We ran PBEsol on N substituting for C (N_C) in Pb2CGe (R3m) (N doping level: 14.3%) and found that its electronic density of states near the Fermi level (within about 0.4 eV) is 0.324 states/eV per atom. When NbTa3C4 (Pm-3m) is calculated with PBEsol, the mass density is 12.93 g/cm3, the avg. NN distance rNN is 2.222 angstrom, the a-axis length is 4.444 angstrom, the mean Ta–neighbor distance (6 nearest neighbors) is 2.222 angstrom and the mean Nb–neighbor distance (6 nearest neighbors) is 2.222 angstrom. When PtPdSe2S2 (P-1) is calculated with PBEsol, the formation enthalpy is -0.3 eV atom⁻¹. We ran PBEsol on Ag2In2AsBr (Pmn21) and found that its a-axis length is 4.381 angstrom, its b is 9.454 angstrom and its unit cell dimension c is 7.122 angstrom. When W2GeSi3 (010) (Amm2) (9.2 Å thick) is calculated with PBE, the work function φ is 4.4 eV. We ran r²SCAN+D3(BJ) on In substituting for Hf (In_Hf) (next to 6 S) in Hf2S3Se (P3m1) (1 out of 8) and found that its a-axis length is 3.672 angstrom, its unit cell dimension c is 11.75 angstrom, its average bond length at the dopant site (6 nearest neighbors) is 2.615 angstrom and its volume change per atom is -0.777 %. We ran PBE+rVV10L on GeSb2Se2Te2 (R3m) (remark: doubtful: it includes the strain energy of another functional's geometry) and found that its formation enthalpy is -0.2 eV atom⁻¹. When a neutral Se vacancy (site 3 of 3) in As2Se3 (C2/m) (30-atom cell, As-rich) is calculated with SevenNet-l3i5+D3(BJ) (machine-learned potential), the formation energy is 0.9 eV. When Ti2CaSrO6 (100) (I-42m) (10.9 Å thick) is calculated with HSE06, the electron affinity (EA) is 3.1 eV. We ran PBE on Pt substituting for Ni (Pt_Ni) (next to 3 Si) in Ni7Si4 (P-6m2) (1 out of 21) and found that its electronic density of states near the Fermi level (within about 0.4 eV) is 0.497 states/eV per atom. When a neutral O vacancy in BaNb3O6 (Cm) (30-atom cell, from the pure elements) is calculated with PBE (remark: doubtful: it includes the strain energy of another functional's geometry), the formation energy is 5.0 eV. We ran LDA on a (10-10) thin film of diniobium carbide (approximately 11 Å thick) and found that its electronic density of states near the Fermi level (within about 0.2 eV) is 0.720 states/eV per atom. When ScTiFe2O6 (R3) is calculated with r2SCAN (remark: not the ground state; doubtful), the electronic density of states near the Fermi level (within about 0.4 eV) is 0.288 states/eV per atom and the spin polarization around the Fermi energy is -100 %. We ran HSEsol on MgGaAlO4 (R3m) and found that its computed minimum direct band gap is 4.352 eV. When ZnSiN2 (P3m1) is calculated with PBE, the electron effective mass is 0.21 mₑ. When GeTe (Pnma) is calculated with PBE, the a-axis length is 12.12 angstrom, the b is 4.230 angstrom, the unit cell dimension c is 4.308 angstrom, the mass density is 6.024 g/cm3, the avg. NN distance rNN is 2.879 angstrom and the closest atom–atom distance is 2.879 angstrom. In the lab, GeTe (R3m) shows a density of 6.14 g/cm³. We ran PBEsol on lanthanum lutetium oxide (11-20) (P3m1) (3.8 Å thick) and found that its ionization energy is 4.6 eV. When alpha-sodium ferrite (11-20) (7.6 Å thick) is calculated with PET-OMat-S (machine-learned potential) (remark: not the ground state), the surface formation energy is 1.2 J/m2. We ran PBE+D3(BJ) on the (11-20) surface of NaSbSeTe (R3m) (6.3 Å film) (remark: doubtful: it includes the strain energy of another functional's geometry) and found that its surface formation energy is 0.7 J/m2. When Au substituting for Ni (Au_Ni) (next to 3 Cd, 2 Ni and 6 Ti) in CdNiTi (P-62m) (Au doping level: 16.7%) is calculated with PBEsol, the a-axis length is 7.531 angstrom, the unit cell dimension c is 2.795 angstrom, the average bond length at the dopant site (11 nearest neighbors) is 2.799 angstrom and the volume change per atom is 2.416 %. We ran rigid-ion Morse (force field) on Ca3SrO4 (R-3m) and found that its mean atomic volume is 14 Å^3/atom. We ran PBEsol on L10 FeNi (P4/mmm) and found that its mean atomic volume is 11 Å^3/atom. In the lab, it shows a volume of 11.49 Å³/atom (diffraction). We ran AM05 on galena (lead sulfide) (Fm-3m) and found that its mean atomic volume is 26 Å^3/atom. Measurements on PbS (Fm-3m) find a volume of 26.06 Å³/atom (250 K, diffraction). When AlYSi (110) (Cmcm) (3.7 Å thick) is calculated with PET-MAD-S 1.6 (machine-learned potential), the surface formation energy is 1.5 J/m2. When LuY3O3S3 (Pm) is calculated with PBEsol, the E_mix (ref. Y4O3S3 and Lu4O3S3, both Pm) is 6.765 meV per atom. We ran PBEsol on N substituting for C (N_C) (site 2 of 4) in NbSi3C4 (P3m1) (1 out of 16) and found that its substitutional energy is -2.4 eV. We ran PBE on Zn2SSe (11-20) (P3m1) (5.9 Å thick) and found that its avg. NN distance rNN is 2.344 angstrom, its z_max − z_min of the slab's atomic positions is 4.416 angstrom and its closest atom–atom distance is 2.267 angstrom. When TaPO5 (P4/nmm) is calculated with PBEsol, the computed band gap is 3.7 eV. We ran PBEsol on Zn2Sn2GeO8 (C2/m) (remark: doubtful) and found that its harmonic mean of the directional hole effective masses is 3.517 mₑ. When AlCuNi (P3m1) is calculated with TPSS, the electronic density of states near the Fermi level (within about 0.4 eV) is 0.573 states/eV per atom. When F substituting for O (F_O) (site 4 of 4) in scandium tantalate (Pc) (F doping level: 12.5%) is calculated with LDA, the a-axis length is 4.993 angstrom, the b is 5.027 angstrom, the unit cell dimension c is 5.163 angstrom, the average bond length at the dopant site (3 nearest neighbors) is 2.141 angstrom and the volume change per atom is 1.845 %. When MoWPt4NiSi5 (Pm) is calculated with r2SCAN, the mass density is 11.88 g/cm3, the avg. NN distance rNN is 2.426 angstrom, the a-axis length is 5.494 angstrom, the b is 3.417 angstrom, the unit cell dimension c is 9.381 angstrom and the conventional unit-cell parameter β is 91.82 °.